First-principles data

Calculations on Cd2Zn2SSe3 [Amm2] with r2SCAN-L yield a CBM effective mass of 0.12 m₀. With DFT-PBEsol, we obtain for ZnCdSn3O8 [Cm] a θ_D^el of 293.5 K. Calculations on ZnMgPtSb [F-43m] with DFT (r2SCAN) yield a ΔE_f of -0.18 eV/atom. Calculations on CaMg2As2O8 [P-3] with r2SCAN+rVV10 yield a volume per atom of 14.5 Å³/atom. With DFT (LDA), we obtain for In2PAs [P3m1] (on the lattice of In2PSb) a computed bandgap of 0.00 eV. Calculations on BaSrCrTaO6 [F-43m] with DFT (r2SCAN) (remark: not the ground state) yield a largest atomic spin magnetic moment of 2.523 μ_B. Calculations on rutile GeO2 [P42/mnm] (-2% uniaxial strain along [110]) with r2SCAN-L yield a volume per atom of 9.3 Å³/atom. As measured, unstrained GeO2 (P42/mnm) has a volume of 9.26 Å³/atom (diffraction). Calculations on Rh2Co4AlGa5 [I4/mmm] with SevenNet-l3i5 (machine-learned potential) (remark: without LO-TO splitting) yield an ω_max(Γ) of 318 cm⁻¹. Calculations on InAl2N3 [Imm2] (+1% biaxial strain in the (010) plane) with HSE06+BSE yield a BSE refractive index at 589 nm of 2.426. With GAM, we obtain for NaAlH4 [Cmcm] a θ_D^el of 354.1 K. With r2SCAN+rVV10, we obtain for Ga2Al5P4Sb3 [R3m] ((11-20) plane strained biaxially by +4.5%, remaining dimensions unchanged) a computed bandgap of 0.00 eV. With HISS+SOC, we obtain for In5Al2As4Sb3 [R3m] (remark: doubtful: the gap is so narrow that the bands may be crossed or inverted) a computed lowest direct bandgap of 0.086 eV. With DFT-PBEsol, we obtain for Al5As4Sb [I-4] an orientationally averaged refractive index in the long-wavelength limit of 3.195. Calculations on PdNiGe2Si2 [R-3m] with SevenNet-0 (machine-learned potential) (remark: doubtful: it relaxed to a cell whose proportions differ from the given one's by over 8%) yield a Voigt–Reuss–Hill shear modulus of 11.35 GPa, an E_Hill of 33.00 GPa, a C11 of 119.6 GPa, a C12 of 108.9 GPa, a C13 of 117.8 GPa and a C33 of 198.2 GPa. Calculations on Mo2VSi6 [C222] with LAK (remark: doubtful: it includes the strain energy of another functional's geometry) yield a ΔE_f of -0.36 eV/atom. With PET-OMat-S (machine-learned potential), we obtain for CaLa2VO6 [R-3] a lowest zone-centre optic mode frequency (negative when imaginary) of 39.58 cm⁻¹.